EAM (force field) predicts that Ti3Cu in Pm-3n has a cell volume per atom of 16.5 Å³/atom. In experiments on Ti3Cu (P4/mmm), the volume is 15.53 Å³/atom (diffraction).